Computed values

B3LYP gives SnAg2BaS4 (#23) a calculated E_g^dir of 2.61 eV.

B3LYP gives ZrCuCsS3 (#63) a calculated E_g^dir of 2.00 eV. When it is measured, the band gap is 1.42 eV (diffuse reflectance).

QSGW with the vertex predicts that Sn2K2S5 (#15) (on the r2SCAN+rVV10 structure) has a calculated E_g^dir of 3.18 eV.

HSE06 with spin-orbit coupling predicts that Sr2SnSe5 (P21212) (on the r2SCAN+rVV10 structure) has a calculated E_g^dir of 1.78 eV.

mTASK gives Cs2Cd3Te4 (Ibam) (on the r2SCAN+rVV10 structure) a calculated E_g^dir of 3.25 eV. In the lab, it shows a band gap of 2.45 eV (single crystal, direct, undoped).

CAM-B3LYP predicts that β-SrCN2 (#166) (on the r2SCAN structure) has a calculated E_g^dir of 8.17 eV.

r²SCAN0 predicts that NiPS3 (#12) (on the r2SCAN+rVV10 structure) has a calculated E_g^dir of 4.34 eV. Experiment gives NiPS3 (C2/m) an optical gap of 1.8 eV (roughly, the onset of absorption above weak d–d peaks, between 10 and 400 K, by spectroscopic ellipsometry, on a single crystal).

PBEsol-1/2 predicts that SnNb2O6 (C2/c) (on the r2SCAN structure) has a calculated E_g^dir of 2.94 eV.

r²SCANh gives Zn2CaN2 (#164) a calculated E_g^dir of 1.81 eV. In experiments on it, the band gap is 1.98 eV (trigonal, isostructural to CaMg2N2, ceramic, 10 K, photoluminescence).

G₀W₀@r²SCAN gives K2AgVS4 (Fddd) (on the r2SCAN+rVV10 structure) a calculated E_g^dir of 2.68 eV.

DFT (PBEsol) gives scheelite-type BaMoO4 (I41/a) a calculated E_g^dir of 4.04 eV. In experiments on it, the optical gap is 4.5 eV (scheelite, powder, ball-milled 5 h at 500 rpm, crystallite size 24 nm, UV-Vis absorption).

hybrid DFT (HSE06) gives tetragonal Na3SbS4 (#114) a calculated E_g^dir of 3.17 eV.